1. ZrGa2-type Al2Ti, (010)-oriented surface, 6.0 Å slab: DFT (PBEsol) DOS within ~0.2 eV of E_F 0.425 states/eV per atom
2. KNi2Se2 (I4/mmm): r2SCAN meta-GGA a-axis length 3.911 Å, lattice parameter c 13.03 Å; vs expt.: a = 3.91, c = 13.414 Å (tetragonal ThCr2Si2-type, powder, diffraction)
3. In3Al3SbP3As2 (Cm): DFT (PBEsol) calculated band gap E_g 0.65 eV
4. β-HgS (F-43m), (110) surface, 10.4 Å film: DFT (PBE) IP 5.62 eV; vs expt.: HgS (phase not stated): ionisation energy 5.9 eV (photoelectric threshold)
5. CsCl-type VMn, (110)-oriented surface, 10.1 Å slab: DFT (PBEsol) (remark: doubtful) E_vac − E_F 4.84 eV
6. pretulite (ScPO4), (110)-oriented surface, 9.3 Å slab: DFT (PBE) (remark: doubtful: it includes the strain energy of another functional's geometry) E_surf 0.72 J/m2
7. MoSiC2 (P63mc), neutral Mo vacancy, 32-atom cell: r2SCAN meta-GGA DOS within ~0.4 eV of E_F 0.379 states/eV per atom
8. Ga3Al3As4Sb2 (No. 8): r2SCAN meta-GGA mass density 4.649 g cm⁻³, mean distance to the closest neighbouring atom 2.488 Å, a-axis length 7.144 Å, lattice parameter b 12.37 Å, lattice parameter c 7.143 Å, cell angle beta (conventional cell) 109.5 deg
9. La3Ac (Pm-3m): PET-OMat-S (machine-learned potential) Hill-averaged shear modulus G_H 10.15 GPa, E_VRH 26.28 GPa, ω_max(Γ) of the simulation cell 78.41 1/cm, ΔE_mix vs. Fm-3m Ac and Fm-3m La 9.273 meV per atom, Voigt-Reuss-Hill Poisson ratio ν_VRH 0.294, v_L (polycrystal) 2.251 km/s
10. Ni3Co2Si10 (No. 12), neutral Si self-interstitial, 45-atom cell, chemical potentials of the pure elements: DFT-LDA (remark: doubtful: it includes the strain energy of another functional's geometry) E_f 3.22 eV
11. NaSbSe2 (C2/m): PBE0@PBE calculated band gap E_g 1.85 eV; vs expt.: NaSbSe2 (Fm-3m): band gap 1.3 eV (298 K, approximate)
12. CoMn (No. 221): r2SCAN meta-GGA DOS within ~0.4 eV of E_F 0.760 states/eV per atom, spin polarisation near the Fermi level 69.00 %, largest on-site spin moment 3.095 Bohr magnetons
13. AlGa3In2As3P3 (No. 1): HSE06@PBE calculated band gap E_g 1.44 eV
14. Ta2VC3 (I4/mmm), (110) surface, 6.6 Å film: DFT (PBE) E_vac − E_F 3.66 eV
15. Hf3S4Se2 (No. 12), free-standing 2D crystal, 2 layers thick: PBE+D3(BJ) IP 5.85 eV
16. Ta2Mg4Se9 (No. 165), neutral O interstitial defect, 30-atom supercell: DFT (PBEsol) maximum host-atom displacement 1.645 Å
17. Al4Ti (No. 12), (100)-oriented surface, 10.8 Å slab: DFT-LDA E_vac − E_F 4.59 eV
18. NiZnAl4 (I422), Mn substituting for Ni, 1 in 4: r2SCAN meta-GGA (remark: doubtful: it includes the strain energy of another functional's geometry) substitution energy E_sub 1.18 eV
19. ScSi2TaO8 (No. 119), In replacing Si (site 1 of 2), substitution level 1/6: r2SCAN meta-GGA substitution energy E_sub 8.53 eV
20. ZrHf3 (No. 187): PET-OMat-S (machine-learned potential) cell volume per atom 22.6 A^3/atom
21. AlGa4PN4 (No. 44): DFT (PBE) Ga4AlP5–Ga4AlN5 mixing energy (Imm2 endmembers as reference) 167.0 meV per atom
22. Ga2La, thin film exposing the (10-11) face, thickness of about 9 Å, with substitution of the outermost Ga by Pd: DFT (PBEsol) E_vac − E_F 3.17 eV
23. Cd3S2Se (No. 8), neutral vacant Se site (site 1 of 2), 36-atom cell, chemical potentials of the pure elements: r2SCAN meta-GGA (remark: doubtful: it includes the strain energy of another functional's geometry) E_f 2.62 eV
24. PtSn3Se8 (No. 164), neutral Sn self-interstitial, 36-atom cell, chemical potentials of the pure elements: PET-OMat-S (machine-learned potential) (remark: doubtful: it includes the strain energy of another functional's geometry) E_f 0.20 eV